Ag3FrF6 [No. 1] / r2SCAN / net magnetic moment 0.0 μB per atom
vanadium diantimonide [No. 12] / r2SCAN / net magnetic moment 0.0 μB per atom
RhMnMoSi [No. 216] / r2SCAN / net magnetic moment 0.5 μB per atom
TaMnCuO6 [No. 102] / r2SCAN+U / net magnetic moment 0.0 μB per atom
Y4TiCo5 [P4/mmm] / r2SCAN / net magnetic moment 0.2 μB per atom
PdMg2Li3O6 [No. 12] / r2SCAN / net magnetic moment 0.1 μB per atom
SrMo2O16P4 [No. 14] / r2SCAN+U / net magnetic moment 0.0 μB per atom
Ir3RhMn [No. 8] / r2SCAN / net magnetic moment 0.0 μB per atom
Ni5Mn2As3 [No. 36] / r2SCAN / net magnetic moment 0.7 μB per atom
triiron tetraselenide [No. 12] / r2SCAN / net magnetic moment 0.0 μB per atom [lab value: saturation moment per atom = 0.09857 μB (experimental value quoted from Adachi 1961)]
Fe4P7O24 [No. 2] / r2SCAN+U / net magnetic moment 0.1 μB per atom
Al3Cu2Mn2 [No. 65] / r2SCAN / net magnetic moment 0.0 μB per atom
UFeCl6 [No. 12] / r2SCAN+U+rVV10 / net magnetic moment 0.2 μB per atom
Sc14MgHf [P4/mmm] / r2SCAN / net magnetic moment 0.0 μB per atom
MoTiMnO6 [No. 102] / r2SCAN+U / net magnetic moment 0.6 μB per atom
RbCeSiS4 [P21] / r2SCAN+rVV10 / net magnetic moment 0.1 μB per atom